DFT results

Q: What does HISS give for C7H5NS5 (space group P-1)?
A: The calculated direct gap Eg,dir is 2.130 eV and the harmonic average of the effective mass of holes over crystal directions is 1.425 mₑ.

Q: What does vdW-DF3-opt2 give for BaHgAsF (space group No. 129) (at 4.5 GPa)?
A: The calculated energy band gap is 0.00 eV.

Q: What does AM05 give for Cu3Au-type Pt3Sn (+2% uniaxial strain parallel to [111])?
A: The D(E) averaged from about 0.2 eV below to about 0.2 eV above EF is 0.308 states/eV per atom, the mean Fermi velocity ⟨vF⟩ is 3.043 10⁵ m/s, the ΔE vs. the undeformed cell is 4.016 meV atom⁻¹ and the uniaxial tensile stress (negative in compression) is 4.194 GPa.

Q: What does r²SCAN+D3(BJ) give for Ga2P2Se3Te3 (space group P2/m)?
A: The mean atomic volume is 23.5 Å³ per atom.

Task: estimate the PET-OMAD-S (machine-learned potential) result for α-PbO2 (space group No. 60) (-0.8% uniaxial strain parallel to [001]).
Answer: mean atomic volume 13.8 Å³ per atom
When unstrained PbO2 (Pbcn) is measured, the volume is 13.49 Å³/atom (diffraction).

Task: estimate the DFT-HSE06 result for BaHfSb2O8 (space group No. 12) ((001) in-plane biaxial strain of -1.5%).
Answer: electron band mass 0.48 mₑ

Task: estimate the PET-OMat-S (machine-learned potential) result for La5BiSe4 (space group No. 87).
Answer: formation energy per atom -1.77 eV atom⁻¹

Q: What does PET-MAD-S 1.6 (machine-learned potential) give for Nb3B2 (space group P4/mbm) (+3% uniaxial strain along [110], other dimensions held)?
A: The ΔE vs. the undeformed cell is 12.65 meV atom⁻¹ and the uniaxial tensile stress (negative in compression) is 10.25 GPa.

Q: What does r²SCAN+D3(BJ) give for Cd5Pb2S6Se (space group No. 160) (remark: doubtful: it includes the strain energy of another functional's geometry)?
A: The formation energy per atom is -0.68 eV atom⁻¹.

Q: What does DFT-PBEsol give for α-Al4SiC4 ((0001) in-plane biaxial strain of -2%)?
A: The electron band mass is 0.33 mₑ.

Q: What does DFT-HSE06 give for InAl2C (space group No. 166)?
A: The calculated energy band gap is 0.00 eV.

Q: What does DFT-PBEsol give for Lu3AlTe6 (space group No. 148) (remark: doubtful: the gap is so narrow that the bands may be inverted)?
A: The harmonic average of the effective mass of holes over crystal directions is 0.198 mₑ.

Q: What does r²SCAN+D3(BJ) give for GaAsO3 (space group R3m)?
A: The electron band mass is 0.38 mₑ.

Task: estimate the DFT-PBEsol result for Sr3GeS (space group No. 221).
Answer: Hill shear modulus 22.36 GPa, Hill Young's modulus EH 55.04 GPa, C11 91.92 GPa, C12 5.17 GPa, C44 13.86 GPa and Poisson's ratio from the Hill-averaged bulk and shear moduli 0.231

Q: What does DFT-HSE06 give for Co2Pd3Ni3 (space group Pm)?
A: The formation energy per atom is -0.25 eV atom⁻¹.

Task: estimate the MACE-MPA-0 (machine-learned potential) result for Mg3TaSe4 (space group No. 65).
Answer: lowest optical-branch frequency at the BZ center (negative for an imaginary mode) 29.54 cm^-1

Q: What does N12 give for YAgAl (space group No. 62)?
A: The D(E) averaged from about 0.4 eV below to about 0.4 eV above EF is 0.663 states/eV per atom and the E − E(Imm2) is 16.27 meV atom⁻¹.

Task: estimate the GFN1-xTB (tight binding) result for TiCo2NiSi5 (space group P3m1).
Answer: Hill shear modulus 41.31 GPa, Hill Young's modulus EH 109.3 GPa, C11 180.0 GPa, C12 71.29 GPa, C13 63.29 GPa and C33 169.5 GPa

Task: estimate the DFT-PBEsol result for YFe2 (space group No. 227).
Answer: mean atomic volume 15.0 Å³ per atom

Q: What does DFT-r2SCAN give for ScO2 (space group C2/m) (-1.2% biaxial strain in the (001) plane) (remark: doubtful)?
A: The harmonic average of the effective mass of holes over crystal directions is 2.388 mₑ.

Q: What does DFT-r2SCAN give for Ta3ZnN (space group No. 63) (at 4 GPa)?
A: The maximum distance from Zn to its first-shell neighbors is 2.718 Å and the volume change is -1.575 %.

Q: What does DFT-r2SCAN give for alpha-quartz SiO2 (+2.4% shear deformation between [11-20] and [0001])?
A: The optical absorption threshold at 10 per micron is 8.420 eV, the reflectivity at 589 nm is 4.537 %, the n at 589 nm is 1.541, the 589 nm extinction coefficient is 0.000, the n at 193 nm is 1.670 and the 193 nm extinction coefficient is 0.000.
In experiments on unstrained SiO2 (quartz, P3121), the refractive index is 1.553 (at 589.3 nm, 293 K).

Q: What does HISS give for CsCl-type FeAl (+2% uniaxial strain parallel to [110]) (remark: doubtful: the cells may be in different spin or electronic states, so their differences needn't come from the stated change)?
A: The net magnetic moment μ is 0.98 Bohr magnetons per atom.

Task: estimate the DFT-r2SCAN result for RbMgP (space group No. 129).
Answer: calculated direct gap Eg,dir 2.151 eV

Task: estimate the DFT-PBEsol result for PuAl2 (space group No. 227) (remark: not the ground state).
Answer: net magnetic moment μ 1.83 Bohr magnetons per atom

Task: estimate the WC result for NbAg3 (space group No. 225).
Answer: mean atomic volume 16.9 Å³ per atom

Q: What does DFT-r2SCAN give for FeZn2Al6 (space group No. 189) ((0001) in-plane biaxial strain of +1%)?
A: The mean atomic volume is 14.7 Å³ per atom.

Task: estimate the SevenNet-l3i5 (machine-learned potential) result for TiMo2NiSi4 (space group No. 6).
Answer: formation energy per atom -0.44 eV atom⁻¹

Task: estimate the DFT-r2SCAN result for Ni5Pd (space group No. 123).
Answer: C13 171.4 GPa, C33 274.2 GPa, C44 127.8 GPa, largest local spin magnetic moment μ_spin 0.816 μB, Poisson's ratio from the Hill-averaged bulk and shear moduli 0.306 and polycrystalline longitudinal sound velocity 5.849 km/s

Q: What does r²SCAN+rVV10 give for ZrHf4Co (space group No. 123)?
A: The mean atomic volume is 19.8 Å³ per atom.

Task: estimate the DFT-HSE06 result for K2AcBiS4 (space group No. 10) (constrained to the K2AcBiSe4 lattice) (remark: doubtful).
Answer: harmonic average of the effective mass of holes over crystal directions 1.075 mₑ

Q: What does DFT-HSE06 give for SrZn2PbTe4 (space group No. 10)?
A: The mean atomic volume is 29.6 Å³ per atom.